Computed values

Within HSE12s, the (110) surface plane of tetragonal FeCo3Ga2 (space group P4/mmm, tetragonal) (slab thickness = 6.0 Å) is found to have a maximum atom-resolved spin moment of 3.427 Bohr magnetons.
Within PBEsol, Ag2Cr2SiS6 (space group C2/m) (remark: not the ground state) is found to have a maximum atom-resolved spin moment of 2.688 Bohr magnetons.
triclinic CuTa2O6 (space group P-1, triclinic) was studied in HSE12s (remark: not the ground state), where its maximum atom-resolved spin moment equals 0.840 Bohr magnetons.
Within PBEsol, O-site C (site 2 of 4) in monoclinic CaGa4O7 (space group C2/c, monoclinic) (with 7.14% carbon) (remark: doubtful: two programs disagree under PBEsol) is found to have a maximum atom-resolved spin moment of 1.048 Bohr magnetons.
A sheet of UNI was studied in HSE06, where its maximum atom-resolved spin moment equals 1.563 Bohr magnetons.
The (110) surface plane of tetragonal Mg4CuO5 (space group I4/mmm, tetragonal) (slab thickness = 8.4 Å) was studied in HSEsol, where its maximum atom-resolved spin moment equals 0.756 Bohr magnetons.
The (111) surface plane of cubic Rb2ReI6 (space group Fm-3m, cubic) (slab thickness = 19.4 Å) was studied in r2SCAN (remark: not the ground state), where its maximum atom-resolved spin moment equals 2.336 Bohr magnetons.
Within PBEsol, a sheet of CrPO5 is found to have a maximum atom-resolved spin moment of 0.783 Bohr magnetons.
The (110) surface of NiVO4 (space group C2/c) (9.0 Å film) was studied in EV93, where its maximum atom-resolved spin moment equals 1.606 Bohr magnetons.
Within HSE06, LiCrCoIO6 (space group R3) is found to have a maximum atom-resolved spin moment of 2.817 Bohr magnetons.
Within HISS, the (110) surface of Rb2NaCrF6 (space group Fm-3m) (5.9 Å film) is found to have a maximum atom-resolved spin moment of 2.547 Bohr magnetons.
Within LDA, Cs2InCrI6 (space group Fm-3m) (remark: not the ground state) is found to have a maximum atom-resolved spin moment of 3.449 Bohr magnetons.
Within EV93, the (001) surface plane of orthorhombic NiTi2O5 (space group Cmcm, orthorhombic) (slab thickness = 4.9 Å) is found to have a maximum atom-resolved spin moment of 1.596 Bohr magnetons.
Within r²SCAN+rVV10, rhombohedral KCrS2 (space group R3m, rhombohedral) is found to have a maximum atom-resolved spin moment of 2.953 Bohr magnetons. Measurements on KCrS2 (R-3m) find an ordered moment of 3.04 μB (for Cr, by neutron scattering).
Within PBEsol, the (110) surface plane of orthorhombic NaCoF3 (space group Cmcm, orthorhombic) (slab thickness = 5.7 Å) is found to have a maximum atom-resolved spin moment of 2.536 Bohr magnetons, a mean density of states in a window of roughly ±0.2 eV centred on EF of 0.886 states/eV per atom and a spin polarization near the Fermi level of -100 %.
hexagonal La3CrAlS7 (space group P63, hexagonal) was studied in WC, where its maximum atom-resolved spin moment equals 3.435 Bohr magnetons.
Within PBEsol, UV2O6 (space group P-31m) is found to have a maximum atom-resolved spin moment of 1.059 Bohr magnetons.
A neutral Y vacancy in CsRbY2Se4 (space group P-6m2) (32-atom cell) was studied in PBEsol, where its maximum atom-resolved spin moment equals 0.348 Bohr magnetons.
Within HSE06, a (001) slab of ZrTiSn (thickness ≈ 8 Å, indices referred to the ordered cell, Ga substituted for the outermost Sn) is found to have a maximum atom-resolved spin moment of 1.041 Bohr magnetons.
Within HSE06, the (100) surface plane of tetragonal Ba2HoTaO6 (space group I4/m, tetragonal) (slab thickness = 5.9 Å) is found to have a maximum atom-resolved spin moment of 3.938 Bohr magnetons.
Within PBEsol+U, 6H-perovskite Ba3CaRu2O9 (remark: not the ground state) is found to have a maximum atom-resolved spin moment of 1.185 Bohr magnetons.
triclinic Sc12Al4PO23 (space group P1, triclinic) was studied in r²SCAN+rVV10, where its maximum atom-resolved spin moment equals 0.451 Bohr magnetons.
orthorhombic NdTe3 (space group Cmcm, orthorhombic) was studied in HISS, where its maximum atom-resolved spin moment equals 3.043 Bohr magnetons.
Within r2SCAN, monoclinic Y2VO5 (space group C2/c, monoclinic) is found to have a maximum atom-resolved spin moment of 0.754 Bohr magnetons.
Neutral Al on the P site (next to 3 Al and 1 Ga) in monoclinic GaAl3P3As (space group Pm, monoclinic) (32-atom host supercell) was studied in AK13, where its maximum atom-resolved spin moment equals 0.208 Bohr magnetons.
tetragonal Mg3Ni2O6 (space group I4/mmm, tetragonal) was studied in HSE06, where its maximum atom-resolved spin moment equals 0.783 Bohr magnetons.
The (101) surface plane of tetragonal Cu2CoBr4 (space group I-42m, tetragonal) (slab thickness = 4.9 Å) was studied in HSE06, where its maximum atom-resolved spin moment equals 2.645 Bohr magnetons.
monoclinic SrCaNi4F12 (space group C2/m, monoclinic) was studied in HSE06, where its maximum atom-resolved spin moment equals 1.788 Bohr magnetons and its median optical transition energy equals 17.48 eV.
Within PBEsol, the (010) surface of LiMnF4 (space group P21/c) (11.6 Å film) is found to have a maximum atom-resolved spin moment of 3.333 Bohr magnetons.
Within r²SCAN+rVV10, tetragonal Rb2VF4 (space group I4/mmm, tetragonal) is found to have a maximum atom-resolved spin moment of 2.397 Bohr magnetons.
Within PBEsol+U, wolframite-type NiMoO4 (space group P2/c) (remark: not the ground state) is found to have a maximum atom-resolved spin moment of 1.797 Bohr magnetons. Experiment gives NiMoO4 (C2/m) an ordered moment of 1.62 μB (for Ni, 1.5 K, neutron powder diffraction).
trigonal RbFeMo2O8 (space group P-3, trigonal) was studied in AM05 (remark: not the ground state), where its maximum atom-resolved spin moment equals 3.972 Bohr magnetons. In the lab, it shows an ordered moment of 3.9 μB (for Fe).